Simulation summary

trigonal Cl6 K1 Li1 Pd1 (P312) by HLE16 => calculated smallest direct gap 1.426 eV
orthorhombic F4 Mg1 Pd1 (Cmmm), (010) slab, 6.7 Å thick film by DFT-HSE06 (remark: doubtful) => calculated smallest direct gap 1.119 eV
Sr2SnO4 (Cmce), (110) surface, 10.4 Å film by WC => calculated smallest direct gap 2.117 eV [lab value: bulk Sr2SnO4 (Cmce): optical gap = 4.6 eV (roughly, at an unstated temperature, by optical absorption)]
SrAuBiSe3 (P21/m), (010) surface, 12.2 Å film by HISS => calculated smallest direct gap 2.040 eV
tetragonal In1 Mg2 Na1 Se4 (I-42m), (100) slab, 12.5 Å thick film by DFT-HSE06 => calculated smallest direct gap 2.165 eV
rhombohedral Cd3 Mg1 S2 Se2 (R3m), (11-20) slab, 4.2 Å thick film by HSE03 => calculated smallest direct gap 3.011 eV
monoclinic Hg1 S1 Sn1 (P2<sub>1</sub>/m), (010) slab, 9.9 Å thick film by HSEsol => calculated smallest direct gap 0.632 eV
monoclinic Cd5 S1 Se2 Te2 (Cm), (010) slab, 8.8 Å thick film by DFT-HSE06 => calculated smallest direct gap 2.201 eV
monoclinic Ge2 S1 Te1 (P2<sub>1</sub>/m), (110) slab, 16.4 Å thick film by DFT-r2SCAN => calculated smallest direct gap 0.777 eV
rhombohedral Nb2 O11 W2 (R-3m), freestanding sheet, 2L by HSEsol => calculated smallest direct gap 3.730 eV
O1 Ra1, (11-20) slab, thickness ≈ 12 Å, Ba substituted for the outermost Ra by HSEsol+SOC => calculated smallest direct gap 2.095 eV
tetragonal Cl4 Cs2 O2 Ru1 (I4/mmm), (101) slab, 11.6 Å thick film by HISS+SOC => calculated smallest direct gap 3.961 eV
rhombohedral Cd4 Hg1 S4 Se1 (R3m), (11-20) slab, 8.3 Å thick film by DFT-HSE06 => calculated smallest direct gap 2.260 eV
rhombohedral Cd3 S2 Te3 Zn2 (R3m), (11-20) slab, 6.4 Å thick film by DFT-HSE06 => calculated smallest direct gap 2.471 eV
orthorhombic As3 In4 P1 (Pmn2<sub>1</sub>), (010) slab, 17.1 Å thick film by DFT-PBEsol => calculated smallest direct gap 0.519 eV
orthorhombic LaYO3 (Pnma), (100) surface, 12.1 Å film by DFT-HSE06 => calculated smallest direct gap 4.446 eV
monoclinic Cu1 H2 K1 (C2/m), (110) slab, 12.5 Å thick film by DFT-r2SCAN => calculated smallest direct gap 2.055 eV
Ga2BP3 (P3m1), (11-20) surface, 7.3 Å film by HISS => calculated smallest direct gap 2.071 eV
tetragonal Be1 S5 Zn4 (I-4m2), (100) slab, 7.4 Å thick film by sX-LDA => calculated smallest direct gap 3.601 eV
rhombohedral Ca2 Lu1 O6 Sb1 (R-3) by DFT-HSE06 => calculated smallest direct gap 5.901 eV
Sr2ZnPAs, (100) film, about 14 Å thick (on the ordered crystal's own axes) by DFT-PBEsol => calculated smallest direct gap 0.455 eV
Ga3Al2N2As3 (R3m), (11-20) surface, 7.3 Å film by DFT-HSE06 => calculated smallest direct gap 1.881 eV
hexagonal Sr1 Te1 (P6<sub>3</sub>/mmc), (10-10) slab, 4.0 Å thick film by GW (G₀W₀@r2SCAN) => calculated smallest direct gap 4.014 eV [lab value: bulk Sr1 Te1 (Fm-3m): smallest direct gap = 3.6 eV (optical spectroscopy)]
triclinic Br3 K1 (P-1), (001) slab, 7.0 Å thick film by DFT-HSE06 => calculated smallest direct gap 3.280 eV